Q: What does DFT (r2SCAN) give for HfAuCuIn in No. 216 (on the lattice of HfPdCuIn)?
A: The EPC constant λ is 0.435 and the electron mean free path at 300 K is 7.055 nm.

Q: What does DFT (r2SCAN) give for NbVO5 in Ama2?
A: The calculated energy band gap is 2.49 eV.

Q: What does DFT (r2SCAN) give for Pt₃Pd in No. 139 (+3% biaxial strain in the (001) plane)?
A: The volume per atom is 15.3 Å3/atom.

Task: estimate the DFT (r2SCAN) result for Cd₃ZnTe₃S in No. 25.
Answer: volume per atom 30.7 Å3/atom

Task: estimate the N12 result for Sr2Sb2O5 in C2/m (remark: doubtful).
Answer: electron effective mass m* 1.53 m0

Q: What does GAM give for Ga₃AlAs₃Sb in No. 160 (remark: without LO-TO splitting)?
A: The ω_max(Γ) is 314 cm^-1.

Q: What does GW (G₀W₀@PBE) give for ScZnRhO₄ in No. 74 (-0.75% biaxial strain in the (100) plane)?
A: The calculated energy band gap is 1.89 eV.

Q: What does r2SCAN+rVV10 give for Sr₂N₂Cl in No. 15 (-1% biaxial strain in the (001) plane)?
A: The density of states N(E) averaged over approximately EF ± 0.2 eV is 0.417 states/eV per atom, the strain energy is 1.240 meV per atom and the average in-plane normal stress (+ tensile, − compressive) is -1.009 GPa.

Q: What does SOGGA give for KAlSeTe in I212121 (remark: doubtful: it includes the strain energy of another functional's geometry)?
A: The formation energy is -0.81 eV atom⁻¹.

Q: What does DFT (r2SCAN) give for Hf3ZrO8 in P-4m2 (-2.25% biaxial strain in the (100) plane, other dimensions held)?
A: The strain energy is 16.07 meV per atom and the average in-plane normal stress (+ tensile, − compressive) is -10.94 GPa.

Task: estimate the DFT-LDA result for FeSb₂ in No. 140 (on the lattice of FeBi2).
Answer: magnetic moment 0.82 Bohr magnetons per atom

Task: estimate the DFT (PBEsol) result for Cs₂KYNb₂O₈ in No. 156.
Answer: electron effective mass m* 0.93 m0

Task: estimate the DFT-LDA result for YGaCO in R-3m.
Answer: harmonic mean of the directional hole effective masses 0.295 m0

Task: estimate the DFT (r2SCAN) result for CsLiZnTe₂ in No. 156.
Answer: harmonic mean of the directional hole effective masses 0.495 m0

Task: estimate the DFT (PBEsol) result for ordered Mg₀.₅Cd₀.₅Se in No. 160 (-1.2% uniaxial strain along [0001]).
Answer: calculated minimum direct band gap 1.253 eV

Q: What does hybrid DFT (HSE06) give for SnPbS₄ in No. 14 (remark: doubtful: the cell and its end members may not have kept one structure)?
A: The mixing enthalpy with respect to Pa-3 PbS₂ and Pa-3 SnS₂ is -0.085 meV per atom.

Q: What does PBEsol+U give for CoPtF₆ in No. 148 (+1.6% biaxial strain in the (10-10) plane)?
A: The magnetic moment is 0.38 Bohr magnetons per atom.

Q: What does rVV10 give for MnTe₂ in No. 164?
A: The bulk modulus B0 is 36 GPa.
Experiment gives MnTe2 (pyrite, Pa-3) a bulk modulus of 32.4 GPa.

Task: estimate the PBEsol+D3(BJ) result for Zn₅S₂SeTe₂ in No. 8.
Answer: calculated energy band gap 1.19 eV

Task: estimate the DFT (PBEsol) result for HfPdGe in P-6m2.
Answer: bulk modulus B0 166 GPa

Task: estimate the SevenNet-0 (machine-learned potential) result for EuPd2Pt2Ag in Imm2.
Answer: formation energy -0.48 eV atom⁻¹

Q: What does DFT (PBEsol) give for cubic TiC (+1.5% uniaxial strain along [001], other dimensions held)?
A: The ρ(300 K) is 13.3 μΩ·cm.
When unstrained TiC (NaCl type, Fm-3m) is measured, the resistivity is 50 μΩ cm.

Task: estimate the PET-MAD-S 1.6 (machine-learned potential) result for Y₃AuAl₃Ge₂ in No. 189.
Answer: formation energy -0.82 eV atom⁻¹

Q: What does DFT (PBEsol) give for LaRh₂Pt₃ in No. 65?
A: The density of states N(E) averaged over approximately EF ± 0.2 eV is 0.712 states/eV per atom, the Voigt–Reuss–Hill shear modulus is 89.04 GPa, the VRH Young's modulus is 232.8 GPa, the polarization-averaged intraband plasma energy is 4.798 eV, the bulk resistivity × MFP, directional mean is 10.73 10⁻¹⁶ Ω m² and the polycrystalline Poisson's ratio ν (Hill average) is 0.307.

Task: estimate the DFT (PBEsol) result for TaAgPtNi in No. 119.
Answer: density of states N(E) averaged over approximately EF ± 0.2 eV 0.797 states/eV per atom, mean magnitude of the group velocity on the Fermi surface 2.530 10⁵ m/s, Voigt–Reuss–Hill shear modulus 71.72 GPa, VRH Young's modulus 195.0 GPa, elastic stiffness coefficient c11 276.8 GPa and elastic stiffness coefficient c12 222.9 GPa

Q: What does DFT (r2SCAN) give for ScCu₂Ga in No. 123?
A: The volume per atom is 15.1 Å3/atom.
As measured, ScCu2Ga (Fm-3m) has a volume of 14.59 Å³/atom (diffraction).

Task: estimate the PET-OMAD-S (machine-learned potential) result for HfTi₂Ir₉ in No. 164.
Answer: bulk modulus B0 281 GPa

Task: estimate the DFT (PBEsol) result for CuS in P42/mmc.
Answer: volume per atom 17.4 Å3/atom
In experiments on CuS (P63/mmc), the volume is 16.82 Å³/atom (55 K, diffraction).

Q: What does LDA+SOC give for MoZnAl₂ in No. 119 (remark: doubtful: the average over energy may be far from the value at the Fermi level itself, and can even change the other way)?
A: The density of states N(E) averaged over approximately EF ± 0.2 eV is 0.131 states/eV per atom.

Q: What does DFT (PBEsol) give for La₂Fe₃MoC₄ in No. 21?
A: The density of states N(E) averaged over approximately EF ± 0.4 eV is 0.787 states/eV per atom, the Voigt–Reuss–Hill shear modulus is 49.32 GPa, the VRH Young's modulus is 131.6 GPa, the Γ-point frequency of the computational cell's topmost phonon branch is 638.0 cm^-1, the mixing enthalpy with respect to I4/mmm LaFe₂C₂ and I4/mmm LaMo₂C₂ is 67.27 meV per atom and the polycrystalline Poisson's ratio ν (Hill average) is 0.334.

Q: What does DFT-LDA give for YCuOTe in P4/nmm?
A: The volume per atom is 17.3 Å3/atom.

Q: What does hybrid DFT (HSE06) give for Be₃ZnS₃Te in No. 160?
A: The volume per atom is 17.6 Å3/atom.